{"compound": "SrAg5", "space_group": "P6/mmm, hexagonal", "method": "r2SCAN", "slope of ω(P) for the highest-energy phonon [cm-1/GPa]": 7.3, "Gruneisen parameter of the highest phonon mode": 2.76, "minimum of −∂ln ωi/∂ln V over modes with ωi ≥ 50 cm-1": -1.1, "bulk modulus (K) [GPa]": 70}
{"compound": "Y3Rh3Ga8", "space_group": "Immm", "method": "r2SCAN", "slope of ω(P) for the highest-energy phonon [cm-1/GPa]": 3.5, "Gruneisen parameter of the highest phonon mode": 1.49, "minimum of −∂ln ωi/∂ln V over modes with ωi ≥ 50 cm-1": 1.0, "bulk modulus (K) [GPa]": 104}
{"compound": "monoclinic Sr2ScSbO6", "method": "r2SCAN", "slope of ω(P) for the highest-energy phonon [cm-1/GPa]": 6.7, "Gruneisen parameter of the highest phonon mode": 1.37, "minimum of −∂ln ωi/∂ln V over modes with ωi ≥ 50 cm-1": 0.46, "bulk modulus (K) [GPa]": 159}
{"compound": "2H-CuScO2", "space_group": "P63/mmc", "method": "r2SCAN", "slope of ω(P) for the highest-energy phonon [cm-1/GPa]": 5.9, "Gruneisen parameter of the highest phonon mode": 1.13, "minimum of −∂ln ωi/∂ln V over modes with ωi ≥ 50 cm-1": -3.7, "bulk modulus (K) [GPa]": 143}
{"compound": "CaCu5-type LaCu5", "space_group": "P6/mmm", "method": "r2SCAN", "slope of ω(P) for the highest-energy phonon [cm-1/GPa]": 5.0, "Gruneisen parameter of the highest phonon mode": 2.22, "minimum of −∂ln ωi/∂ln V over modes with ωi ≥ 50 cm-1": 0.5, "bulk modulus (K) [GPa]": 107}
{"compound": "Na3TlO2", "space_group": "Pnma, orthorhombic", "method": "r2SCAN", "slope of ω(P) for the highest-energy phonon [cm-1/GPa]": 9.7, "Gruneisen parameter of the highest phonon mode": 0.91, "minimum of −∂ln ωi/∂ln V over modes with ωi ≥ 50 cm-1": -0.3, "bulk modulus (K) [GPa]": 42}
{"compound": "Ta3AlC2", "space_group": "P63/mmc, hexagonal", "method": "r2SCAN", "slope of ω(P) for the highest-energy phonon [cm-1/GPa]": 3.6, "Gruneisen parameter of the highest phonon mode": 1.23, "minimum of −∂ln ωi/∂ln V over modes with ωi ≥ 50 cm-1": 1.0, "bulk modulus (K) [GPa]": 238}
{"compound": "β-NaAlO2", "method": "r2SCAN", "slope of ω(P) for the highest-energy phonon [cm-1/GPa]": 5.4, "Gruneisen parameter of the highest phonon mode": 0.53, "minimum of −∂ln ωi/∂ln V over modes with ωi ≥ 50 cm-1": 0.1, "bulk modulus (K) [GPa]": 87}
{"compound": "CaSn2F6", "space_group": "P-1, triclinic", "method": "r2SCAN+rVV10", "slope of ω(P) for the highest-energy phonon [cm-1/GPa]": 3.4, "Gruneisen parameter of the highest phonon mode": 0.19, "minimum of −∂ln ωi/∂ln V over modes with ωi ≥ 50 cm-1": -0.17, "bulk modulus (K) [GPa]": 27}
{"compound": "ZnAlAsS", "space_group": "R3m, rhombohedral", "method": "r2SCAN", "slope of ω(P) for the highest-energy phonon [cm-1/GPa]": 6.8, "Gruneisen parameter of the highest phonon mode": 1.24, "minimum of −∂ln ωi/∂ln V over modes with ωi ≥ 50 cm-1": -0.8, "bulk modulus (K) [GPa]": 74}
{"compound": "InGa3O6", "space_group": "Cm, monoclinic", "method": "r2SCAN", "slope of ω(P) for the highest-energy phonon [cm-1/GPa]": 3.7, "Gruneisen parameter of the highest phonon mode": 0.41, "bulk modulus (K) [GPa]": 86}
{"compound": "Ba3CaSb2O9", "space_group": "C2/c", "method": "r2SCAN", "slope of ω(P) for the highest-energy phonon [cm-1/GPa]": 9.1, "Gruneisen parameter of the highest phonon mode": 1.21, "minimum of −∂ln ωi/∂ln V over modes with ωi ≥ 50 cm-1": 0.33, "bulk modulus (K) [GPa]": 102}
{"compound": "L10 FePt", "method": "r2SCAN", "slope of ω(P) for the highest-energy phonon [cm-1/GPa]": 2.7, "Gruneisen parameter of the highest phonon mode": 2.48, "minimum of −∂ln ωi/∂ln V over modes with ωi ≥ 50 cm-1": 2.48, "bulk modulus (K) [GPa]": 219, "expt.": "FePt (L1_0 tetragonal, P4/mmm): bulk modulus 231 GPa (300 K, high-pressure synchrotron powder XRD)"}
{"compound": "LaZn2", "space_group": "Imma, orthorhombic", "method": "r2SCAN", "slope of ω(P) for the highest-energy phonon [cm-1/GPa]": 7.6, "Gruneisen parameter of the highest phonon mode": 2.20, "minimum of −∂ln ωi/∂ln V over modes with ωi ≥ 50 cm-1": 0.7, "bulk modulus (K) [GPa]": 48}
{"compound": "La2W3O12", "space_group": "C2/c, monoclinic", "method": "r2SCAN", "slope of ω(P) for the highest-energy phonon [cm-1/GPa]": 1.3, "Gruneisen parameter of the highest phonon mode": 0.08, "minimum of −∂ln ωi/∂ln V over modes with ωi ≥ 50 cm-1": -0.5, "bulk modulus (K) [GPa]": 63, "expt.": "bulk modulus 63.4 GPa (powder, diamond-anvil-cell XRD to 6 GPa)"}
{"compound": "CaP2N4", "space_group": "Cc, monoclinic", "method": "r2SCAN", "slope of ω(P) for the highest-energy phonon [cm-1/GPa]": 6.4, "Gruneisen parameter of the highest phonon mode": 0.58, "minimum of −∂ln ωi/∂ln V over modes with ωi ≥ 50 cm-1": 0.12, "bulk modulus (K) [GPa]": 112}